Simulation summary

PBEsol predicts that orthorhombic Al2Ni [Pnma] has an average volume per atom of 13.2 A^3/atom. HSE06 predicts that monoclinic Si3Ge4 [C2/m] (at a pressure of 2 GPa) has a computed E_gap of 1.08 eV. PBEsol gives orthorhombic CrV2CN2 [Fmmm] (+1% (001) biaxial strain) an average volume per atom of 8.6 A^3/atom. PBEsol gives rhombohedral CaAgCl6 [R-3m] (in the BaAgCl6 lattice) a DOS near EF (about ±0.2 eV) of 0.263 states/eV per atom. LDA gives trigonal Hf4SnS9Se [P3m1] (at a pressure of 8 GPa) (remark: doubtful: the gap is so narrow that the bands may be crossed or inverted) a computed Eg (direct) of 1.184 eV. PBEsol+D3(BJ) gives chalcopyrite MgSiAs2 [I-42d] an absorption edge at α = 10 μm⁻¹ of 2.233 eV, an optical reflectivity at a wavelength of 589 nm of 38.80 %, a n(589 nm) of 4.295, an extinction coefficient at 589 nm of 0.183, a n(193 nm) of 1.347 and an extinction coefficient at 193 nm of 2.558. MS-PBEl gives monoclinic CaPdAgSn2 [C2] (remark: doubtful: it includes the strain energy of another functional's geometry) a relative energy vs. I-4m2 ordering of -28.88 meV per atom. SevenNet-0 (machine-learned potential) predicts that hexagonal ZrMo6P4 [P-6m2] has a frequency of the lowest Γ-point optical mode (negative values denote imaginary frequencies) of 53.46 cm-1. PBEsol predicts that tetragonal CsSn2Br5 [I4/mcm] (uniaxial [110] strain of +1.5%) has a computed E_gap of 2.27 eV. In the lab, unstrained CsSn2Br5 (I4/mcm) shows a band gap of 3.3 eV (powder, diffuse reflectance). PBEsol predicts that orthorhombic Ba2ZnPBi [Cmc21] has a ρ_calc of 6.109 g/cm^3, an average distance from each atom to its closest neighbor of 2.768 angstrom, a lattice parameter a of 4.208 angstrom, a lattice constant b of 18.22 angstrom, a c-axis length of 8.226 angstrom and an average P-site bond length (2 nearest neighbors) of 2.371 angstrom. HSE06+D3 gives rhombohedral GeI3 [R-3] a computed Eg (direct) of 3.005 eV. PBEsol predicts that tetragonal SnTiSe4 [P-42c] has an E_f of -0.50 eV atom⁻¹. PBEsol gives orthorhombic CaCdCu4O6 [Pmm2] (+0.5% (001) biaxial strain) an optical reflectivity at a wavelength of 589 nm of 25.97 %, a n(589 nm) of 1.896, an extinction coefficient at 589 nm of 1.363, a n(193 nm) of 1.759 and an extinction coefficient at 193 nm of 1.077. PET-OMAD-S (machine-learned potential) gives tetragonal MgTiRh4Zn2 [P4/mmm] (sheared by +2.4% between the [100] and [001] axes) an E_strain of 2.425 meV per atom and a shear stress σs of 2.369 GPa. PET-OMAD-S (machine-learned potential) gives trigonal NaLiSc2S4 [P3m1] (-1.5% (0001) biaxial strain) an average volume per atom of 18.3 A^3/atom. PBEsol predicts that monoclinic Na2LiCa6N3Se3 [C2/m] (+1.5% (100) biaxial strain) has an E_strain of 3.477 meV per atom and an average in-plane stress (tensile positive) of 1.908 GPa. r2SCAN predicts that rhombohedral LaAlP2O6 [R-3m] (remark: doubtful) has an electron effective mass m* of 8.74 m₀. PET-MAD-S 1.6 (machine-learned potential) predicts that zircon lutetium orthovanadate (+1.5% (001) biaxial strain) has an average volume per atom of 13.0 A^3/atom. As measured, unstrained LuVO4 (I41/amd) has a volume of 12.80 Å³/atom (298 K, diffraction). WC predicts that tetragonal UCoGa5 [P4/mmm] (uniaxial [001] strain of +1%) has a DOS near EF (about ±0.2 eV) of 0.695 states/eV per atom. LDA predicts that rhombohedral Ta3In2 [R-3m] (at a pressure of 2 GPa) has an average volume per atom of 18.2 A^3/atom. BEEF-vdW gives monoclinic Fe2Co5Ni5 [C2/m] a DOS near EF (about ±0.4 eV) of 1.006 states/eV per atom, a spin polarization near the Fermi level of -65.02 % and a largest on-site spin moment of 2.653 μB. N12 gives LaSb2O4Cl [P4/mmm] a frequency of the lowest Γ-point optical mode (negative values denote imaginary frequencies) of 38.15 cm-1. PET-MAD-S 1.6 (machine-learned potential) predicts that In2AlS4 [I-4] has an average volume per atom of 25.6 A^3/atom. PBEsol gives hexagonal CuCNSe [P63mc] an average volume per atom of 19.2 A^3/atom.